Computed values

## AlScYN<sub>3</sub> (P3m1, #156)
r2SCAN results
remark: without LO-TO splitting
highest-frequency Γ mode without LO–TO splitting: 681 1/cm

## fluorite-type CoSi<sub>2</sub> (Fm-3m, #225), +1.6% biaxial strain in the (001) plane, other dimensions held
PBEsol results
remark: without LO-TO splitting
highest-frequency Γ mode without LO–TO splitting: 330 1/cm

## Pb<sub>2</sub>CGe (R3m, #160)
PET-OMAD-S (machine-learned potential) results
remark: without LO-TO splitting
highest-frequency Γ mode without LO–TO splitting: 441 1/cm

## Al<sub>3</sub>CoPt<sub>4</sub> (P3m1, #156)
PET-OMat-S (machine-learned potential) results
remark: without LO-TO splitting
highest-frequency Γ mode without LO–TO splitting: 373 1/cm

## BiLiO<sub>3</sub> (R-3c, #167), on the lattice of LiNbO3
PBE results
remark: without LO-TO splitting
highest-frequency Γ mode without LO–TO splitting: 731 1/cm

## ordered Sn<sub>0.5</sub>Ge<sub>0.5</sub>Se, sheet, +0.8% uniaxial strain in its plane, at right angles to a shortest lattice vector
PBEsol results
remark: without LO-TO splitting
highest-frequency Γ mode without LO–TO splitting: 224 1/cm

## Zr5CN4 (I4/m)
MACE-MPA-0 (machine-learned potential) results
remark: without LO-TO splitting
highest-frequency Γ mode without LO–TO splitting: 510 1/cm

## In<sub>3</sub>B<sub>3</sub>Sb<sub>5</sub>As (P3m1, #156)
PET-OMAD-S (machine-learned potential) results
remark: without LO-TO splitting
highest-frequency Γ mode without LO–TO splitting: 612 1/cm

## Ge<sub>2</sub>HfSnO<sub>6</sub> (P4/mmm, #123)
SevenNet-l3i5 (machine-learned potential) results
remark: without LO-TO splitting
highest-frequency Γ mode without LO–TO splitting: 803 1/cm

## InSc<sub>2</sub>N<sub>3</sub> (I4/mmm, #139), -1.5% biaxial strain in the (001) plane, other dimensions held
PBE results
remark: without LO-TO splitting
highest-frequency Γ mode without LO–TO splitting: 566 1/cm

## Ta<sub>2</sub>S<sub>5</sub> (Cmmm, #65)
MACE-MPA-0 (machine-learned potential) results
remark: without LO-TO splitting
highest-frequency Γ mode without LO–TO splitting: 362 1/cm

## CaF2-type NiSi<sub>2</sub>, +2% biaxial strain in the (111) plane
PBE results
remark: without LO-TO splitting
highest-frequency Γ mode without LO–TO splitting: 315 1/cm

## CdCaBr<sub>4</sub> (P2/m, #10), -1.5% uniaxial strain along [001]
PBE+D3(BJ) results
remark: without LO-TO splitting
highest-frequency Γ mode without LO–TO splitting: 223 1/cm

## TiCdO<sub>2</sub>S (P4/mmm, #123)
MACE-MPA-0 (machine-learned potential) results
remark: without LO-TO splitting
highest-frequency Γ mode without LO–TO splitting: 438 1/cm

## 1T-PtS<sub>2</sub>
LDA results
remark: doubtful: it relaxed to a cell whose proportions differ from the given one's by over 8%; without LO-TO splitting
highest-frequency Γ mode without LO–TO splitting: 349 1/cm
expt.: PtS2 (P-3m1): highest zone-centre phonon = 343 cm⁻¹ (film, Raman)

## Nb<sub>3</sub>Al (Fm-3m, #225)
PBEsol results
remark: without LO-TO splitting
highest-frequency Γ mode without LO–TO splitting: 307 1/cm

## CuTe<sub>2</sub>Br, sheet
PBEsol results
remark: without LO-TO splitting
highest-frequency Γ mode without LO–TO splitting: 189 1/cm

## InTe, sheet
RPBE results
remark: without LO-TO splitting
highest-frequency Γ mode without LO–TO splitting: 188 1/cm

## AgCuAl3 (P3m1)
EAM (force field) results
remark: without LO-TO splitting
highest-frequency Γ mode without LO–TO splitting: 287 1/cm

## NiPtK<sub>4</sub>H<sub>4</sub> (P4/mmm, #123)
MACE-MPA-0+D3(BJ) (machine-learned potential) results
remark: without LO-TO splitting
highest-frequency Γ mode without LO–TO splitting: 1963 1/cm

## Al<sub>3</sub>Ga<sub>2</sub>Sc<sub>3</sub>N<sub>8</sub> (Cm, #8)
MACE-MPA-0 (machine-learned potential) results
remark: without LO-TO splitting
highest-frequency Γ mode without LO–TO splitting: 667 1/cm

## SnSSe, sheet
PBEsol results
remark: without LO-TO splitting
highest-frequency Γ mode without LO–TO splitting: 341 1/cm

## Ta<sub>2</sub>NbO<sub>6</sub> (P-3m1, #164)
PBE results
remark: without LO-TO splitting
highest-frequency Γ mode without LO–TO splitting: 595 1/cm

## PtRbCsCl<sub>6</sub> (F-43m, #216), at 8 GPa
PBEsol results
remark: without LO-TO splitting
highest-frequency Γ mode without LO–TO splitting: 374 1/cm

## HfPtS4 (P2/m)
SevenNet-0+D3(BJ) (machine-learned potential) results
remark: without LO-TO splitting
highest-frequency Γ mode without LO–TO splitting: 340 1/cm

## IrBr<sub>3</sub>, sheet
PBE results
remark: without LO-TO splitting
highest-frequency Γ mode without LO–TO splitting: 214 1/cm

## SiGe (P-6m2), -1.6% uniaxial strain along [11-20]
Tersoff (force field) results
remark: without LO-TO splitting
highest-frequency Γ mode without LO–TO splitting: 518 1/cm
expt.: Si0.5Ge0.5 (diamond-type random alloy, Fd-3m): highest zone-centre phonon = 490 cm⁻¹ (film, 300 K, Raman scattering)

## ordered Ge<sub>0.75</sub>Si<sub>0.25</sub> (R3m, #160), -1.2% biaxial strain in the (11-20) plane
SevenNet-0 (machine-learned potential) results
remark: without LO-TO splitting
highest-frequency Γ mode without LO–TO splitting: 321 1/cm

## AuNaTe (P6<sub>3</sub>/mmc, #194)
vdW-DF results
remark: without LO-TO splitting
highest-frequency Γ mode without LO–TO splitting: 166 1/cm

## Hg<sub>3</sub>CdSTe<sub>3</sub> (Pmm2, #25), +2.25% uniaxial strain along [100]
LDA results
remark: without LO-TO splitting
highest-frequency Γ mode without LO–TO splitting: 247 1/cm

## AlGaInSb<sub>3</sub> (P3m1, #156)
PET-OMat-S (machine-learned potential) results
remark: without LO-TO splitting
highest-frequency Γ mode without LO–TO splitting: 303 1/cm

## La2RuAlO6 (Fm-3m)
MACE-MPA-0 (machine-learned potential) results
remark: without LO-TO splitting
highest-frequency Γ mode without LO–TO splitting: 712 1/cm